Simulation summary

According to PET-MAD-S 1.6 (machine-learned potential), AuCu2Ag (Pmmm) has an average volume per atom of 14.5 Å³ per atom.
At the DFT (r2SCAN) level, Pb2GeSiO8 (C2/m, monoclinic) shows a calculated smallest direct gap of 0.328 eV.
At the DFT (PBEsol) level, Hg4Se2STe (Amm2, orthorhombic) shows an average volume per atom of 29.3 Å³ per atom.
According to HISS, tetragonal zircon BiVO4 (I41/amd) has an average volume per atom of 14.1 Å³ per atom. In experiments on it, the volume is 14.63 Å³/atom (diffraction).
According to DFT (PBEsol), TaNi5 (P-62m, hexagonal) (in the unit cell of VNi5) has a density of states within about 0.2 eV of the Fermi energy of 0.745 states/eV per atom.
At the DFT (PBEsol) level, Mg2TaN3 (Cmc21, orthorhombic) shows an average volume per atom of 13.1 Å³ per atom.
At the hybrid DFT (HSE06) level, In5P2As3 (Cm, monoclinic) shows a min. optical phonon freq. at Γ (imag. as negative) of 53.67 cm-1.
At the DFT (r2SCAN) level, Zr2Pt2AlSb (I-42d, tetragonal) (remark: without LO-TO splitting) shows a highest optical phonon frequency at Γ of 307 cm-1.
According to DFT (r2SCAN), InGaO3 (R3c) (-0.75% biaxial strain in the (0001) plane) has an εzz (z normal to the (0001) plane) of 0.650 %.
At the DFT (PBEsol) level, fcc gold (biaxial ε∥ = +1.5%, (111) plane) (remark: doubtful) shows a strain energy of 2.672 meV/atom.
According to DFT (PBEsol), AlInNb2O8 (Cm, monoclinic) has a static k value of 15.9.
At the DFT (PBEsol) level, ZnTl2SnP4 (I-42m, tetragonal) shows an average volume per atom of 24.6 Å³ per atom.
According to DFT (PBEsol), HfCu (Pmma, orthorhombic) has a bulk elastic modulus of 138 GPa.
According to hybrid DFT (HSE06), PtSn2 (I4/mcm, tetragonal) has a calculated Eg of 0.00 eV.
According to MACE-MPA-0 (machine-learned potential), MnAu2 (Immm) has a formation enthalpy of -0.14 eV/atom.
According to LDA+SOC, LiScRhSb (F-43m, cubic) has a calculated Eg of 0.87 eV.
According to PBEsol+DMFT, Zr2Ni2Si (Immm, orthorhombic) has a largest local d moment surviving at long times in the paramagnet of 0.035 μB, a maximum instantaneous local moment of a d shell of 1.025 μB and a quasiparticle mass enhancement factor m*/mb of 1.070.
According to hybrid DFT (HSE06), CsKAgSb (P21/m) (-1.2% biaxial strain in the (001) plane) has a calculated smallest direct gap of 1.688 eV, a strain energy of 0.573 meV/atom and an average of the two in-plane principal stresses (tension taken as positive) of -0.199 GPa.
According to r2SCAN+D3(BJ)-ATM, CsNaPdH2 (I4mm, tetragonal) (biaxial ε∥ = +0.75%, (001) plane) has a calculated Eg of 0.62 eV.
At the SG4 level, CaMgZn2Ga (I-4m2, tetragonal) shows a formation enthalpy of -0.24 eV/atom.
At the DFT (PBEsol) level, CuNiIn3 (P3m1, trigonal) (in the unit cell of PdNiIn3) shows an e-ph resistivity at 300 K (I ∥ ab) of 7.493 μΩ cm, a phonon resistivity ρph parallel to c at T = 300 K of 11.85 μΩ cm, a dimensionless electron–phonon coupling λel-ph of 0.215 and an electron MFP at 300 K of 18.97 nm.
According to HSE12s, LaCuZn2 (R3m) (on the lattice of LaPtZn2) has a calculated Eg of 0.00 eV.
According to DFT (PBEsol), ilmenite-type SnTiO3 (R-3, rhombohedral) has an average volume per atom of 15.2 Å³ per atom.
At the DFT (LDA) level, Ba2HfPdO6 (Fm-3m) shows a calculated smallest direct gap of 1.273 eV.